Computed values

[HSE06] cubic SrFeO3, +3% [001] uniaxial strain: calculated band-gap energy = 0.0 eV [measured: SrFeO3 (Pm-3m): band gap = 0.0 eV (film, ellipsometry)]
[HSE12s] MoAs2 (space group P6_3/mmc, No. 194): frequency of the lowest Γ-point optical mode (negative values denote imaginary frequencies) = 65.67 1/cm
[PBEsol] RbCu4S3 (space group P4/mmm, No. 123): cell volume per atom = 17 Å^3/atom
[MS-B86bl] Sc2SnS (space group R-3m) (remark: doubtful: it includes the strain energy of another functional's geometry): heat of formation = -1.2 eV/atom
[PET-MAD-S 1.6 (machine-learned potential)] PdSn2 (space group Pnnm): cell volume per atom = 23 Å^3/atom [measured: PdSn2 (I41/acd): volume = 21.37 Å³/atom (diffraction)]
[DD-r2SCANH+SOC] Ag2Hf2NbPO10 (space group C2, No. 5): calculated band-gap energy = 5.3 eV
[r2SCAN] Ag3AsS4 (space group Pmn2_1, No. 31) (remark: without LO-TO splitting): maximum zone-center phonon frequency (no LO-TO splitting) = 385 1/cm
[r2SCAN+D3(BJ)] AuPS2 (space group Cm, No. 8): calculated direct band gap = 0.905 eV
[MACE-MPA-0 (machine-learned potential)] Cd2SnPbGe2P2As2 (space group P1, No. 1), -1.6% biaxial strain parallel to (100): strain energy = 2.179 meV/atom, half-trace of the in-plane stress tensor (compression negative) = -0.881 GPa
[HSE06] RaAlInTe4 (space group I222, No. 23), -1.2% [100] uniaxial strain: frequency of the lowest Γ-point optical mode (negative values denote imaginary frequencies) = 24.05 1/cm
[GW (G₀W₀@PBEsol)] HfH2SeS (space group C2/m): calculated band-gap energy = 1.7 eV
[r2SCAN+D3(BJ)] Hf3Te2 (space group I4/mmm, No. 139), +4.5% strain along the [100] axis, no transverse cell relaxation: frequency of the lowest Γ-point optical mode (negative values denote imaginary frequencies) = 55.10 1/cm
[r2SCAN] TaMoRu3Co3 (space group P4mm): heat of formation = 0.0 eV/atom
[r2SCAN] In6AlAs6Sb (space group R3m, No. 160), constrained to the In6AlP6Sb lattice (remark: without LO-TO splitting): maximum zone-center phonon frequency (no LO-TO splitting) = 385 1/cm
[PBEsol] Mg2RuInGa2 (space group C2/m, No. 12): cell volume per atom = 18 Å^3/atom
[SevenNet-0 (machine-learned potential)] NbVW (space group P-3m1), +1.8% shear strain between [0001] and [1-100]: frequency of the lowest Γ-point optical mode (negative values denote imaginary frequencies) = 75.54 1/cm